Simulation summary

BaFe2NbO6 (space group R3, No. 146) / GGA-PBEsol / average volume per atom 12.1 Å³/atom
cubic PbHfO3 (space group Pm-3m) / RPBE / average volume per atom 14.7 Å³/atom; vs experiment: PbHfO3 (Pbam): volume = 14.10 Å³/atom (100 K, diffraction)
ordered AlSb0.5P0.5 (space group R3m, No. 160), Pm ordered phase, 50% dissimilar pairs / GGA-PBEsol / average volume per atom 24.6 Å³/atom
Ti3V3Al2C4 (space group P3m1) / SevenNet-l3i5 (machine-learned potential) / average volume per atom 11.9 Å³/atom
ordered Sn0.25Ge0.375Si0.375 (space group P3m1, No. 156) / LAK / average volume per atom 25.6 Å³/atom
ordered In0.5Ga0.5N (space group P3m1, No. 156) / GFN1-xTB (tight binding) / average volume per atom 15.0 Å³/atom
Rb2PdF6 (space group Fm-3m) / SevenNet-0+D3(BJ) (machine-learned potential) / average volume per atom 17.6 Å³/atom; vs experiment: volume = 17.48 Å³/atom (diffraction)
IrCu2Al6 (space group P2/m) / PET-OMAD-S (machine-learned potential) / average volume per atom 16.2 Å³/atom